SnO (Pmn21) (+4.5% shear strain between [100] and [001]) was studied in PET-MAD-S 1.6+D3(BJ) (machine-learned potential), where its total energy per atom referenced to zero strain equals 3.470 meV/atom and its τ_shear equals 1.257 GPa. Within HSE03, C5H5NO3S (No. 14) is found to have a calculated band gap E_g of 4.05 eV. Within DD-r²SCANH, BiLi3O4 (No. 121) is found to have a calculated band gap E_g of 3.87 eV. BaMg2Au2 (I4/mmm) (+1.5% uniaxial strain along [001]) was studied in v2-sregTM, where its D(E) averaged from about 0.2 eV below to about 0.2 eV above E_F equals 0.458 states/eV per atom. Within HSE, CuNiPdSi3Y3 (No. 174) (-1.2% biaxial strain in the (0001) plane) is found to have a D(E) averaged from about 0.2 eV below to about 0.2 eV above E_F of 0.231 states/eV per atom, a total energy per atom referenced to zero strain of 2.460 meV/atom and a mean biaxial stress (tension positive) of -1.835 GPa. AgGaSeTe (No. 160) was studied in rVV10, where its E_f equals 0.01 eV atom⁻¹. Within rev-vdW-DF2, Cd5HgS3Se3 (P3m1) (remark: doubtful: the gap is so narrow that the bands may be inverted) is found to have an effective mass of electrons of 0.04 mₑ. Pt2S6V (No. 164) (at 2 GPa) was studied in rev-vdW-DF2+SOC, where its magnetic moment equals 0.13 Bohr magnetons per atom. Br5HfIIn2 (No. 107) was studied in rev-vdW-DF2, where its median photon energy hν for optical transitions equals 5.004 eV and its directionally averaged hole effective mass (harmonic mean) equals 0.849 mₑ. Within HSE06@PBE, wolframite InO4Ta is found to have a calculated band gap E_g of 5.46 eV. MgZrZn (P4/nmm) was studied in BEEF-vdW, where its compression modulus equals 66 GPa. Within SevenNet-0+D3(BJ) (machine-learned potential), F2O6P2Sn (No. 147) is found to have an E_f of -2.24 eV atom⁻¹. Within r²SCAN, BaGe2Ru2 (No. 70) (+1.5% biaxial strain in the (010) plane) is found to have a longest Ba–neighbour distance in the first coordination sphere of 3.765 Å and an out-of-plane strain normal to (010) of -1.195 %. Within HSE, Fe2MgNb (No. 225) (remark: doubtful: the cell is unstable against strain in DFT) is found to have a polycrystalline shear modulus in the Voigt-Reuss-Hill approximation of 43.78 GPa, an isotropic Young's modulus in the Voigt–Reuss–Hill (VRH) scheme of 116.0 GPa, an elastic stiffness coefficient c11 of 140.0 GPa, an elastic stiffness coefficient c12 of 95.13 GPa, an elastic stiffness coefficient c44 of 68.33 GPa and a ν_VRH of 0.324. Within GGA-PBEsol, AgSnU (No. 194) (remark: without LO-TO splitting) is found to have a top zone-centre optical mode of 156 cm⁻¹. Ni5Si (P-62m) (+2.25% uniaxial strain along [11-20]) was studied in GGA-PBEsol, where its D(E) averaged from about 0.2 eV below to about 0.2 eV above E_F equals 1.258 states/eV per atom, its total energy per atom referenced to zero strain equals 3.589 meV/atom and its tension-positive uniaxial stress equals 4.967 GPa. Within MS-PBEl, Ti2Rh (I4/mmm) (+3% uniaxial strain along [001]) is found to have a cell volume per atom of 15.5 Å3/atom. Within r²SCAN, HgPbTe2 (No. 5) is found to have a cell volume per atom of 31.9 Å3/atom. Within WC, fluorite-type AuIn2 (+3% biaxial strain in the (110) plane, other dimensions held) is found to have a D(E) averaged from about 0.2 eV below to about 0.2 eV above E_F of 0.347 states/eV per atom and a ⟨v_F⟩ of 11.80 10⁵ m/s. AuCuLi8 (No. 88) (-1% biaxial strain in the (001) plane) was studied in r²SCAN+SOC, where its D(E) averaged from about 0.4 eV below to about 0.4 eV above E_F equals 0.336 states/eV per atom. ordered Ta1.25Nb0.75MnIn (No. 107) was studied in DFT-LDA, where its D(E) averaged from about 0.4 eV below to about 0.4 eV above E_F equals 0.703 states/eV per atom. Within r²SCAN+D3(BJ), TlGaSSe (P3m1) (+0.75% uniaxial strain along [1-100]) is found to have a total energy per atom referenced to zero strain of 0.282 meV/atom and a tension-positive uniaxial stress of 0.477 GPa. CMgN2 (No. 166) (-3% uniaxial strain along [0001]) was studied in HSE, where its cell volume per atom equals 10.8 Å3/atom. Al4GaSiY2 (No. 38) (-1.5% biaxial strain in the (001) plane) was studied in HSE, where its calculated band gap E_g equals 0.00 eV. Within AM05, gamma′-Ni3Al (Pm-3m) (-2% biaxial strain in the (001) plane) is found to have a D(E) averaged from about 0.2 eV below to about 0.2 eV above E_F of 0.961 states/eV per atom, a ⟨v_F⟩ of 2.308 10⁵ m/s, a spin polarisation in the vicinity of the Fermi level of -33.07 % and a largest single-site spin moment (m_max) of 0.218 μ_B. Experimentally, unstrained Ni3Al (cubic Cu3Au type (L1_2), Pm-3m) has an ordered moment of 0.075 μB (for Ni, magnetisation). Au2Co3Mn2NNi (No. 42) (-2.25% biaxial strain in the (001) plane, other dimensions held) was studied in GGA-PBEsol, where its magnetic moment equals 1.06 Bohr magnetons per atom. Fe2HfPd9 (No. 123) was studied in GGA-PBEsol, where its compression modulus equals 199 GPa. Nb2TaTiW4 (No. 166) was studied in GGA-PBEsol, where its min. optical phonon freq. at Γ (imag. as negative) equals 110.2 cm⁻¹. Au5Fe (No. 12) was studied in GGA-PBEsol, where its E_f equals 0.08 eV atom⁻¹. Zn4In2AsPN8 (Pm) was studied in r²SCAN, where its cell volume per atom equals 11.9 Å3/atom. A15 Nb3Si (No. 223) (-1.5% biaxial strain in the (001) plane) was studied in GGA-PBEsol, where its calculated band gap E_g equals 0.00 eV. Experiment gives unstrained Nb3Si (A15, Pm-3n) a band gap of 0 eV (a metal, no gap). Within GGA-PBEsol, Ba2N4SbV (No. 99) is found to have an E_f of -0.57 eV atom⁻¹.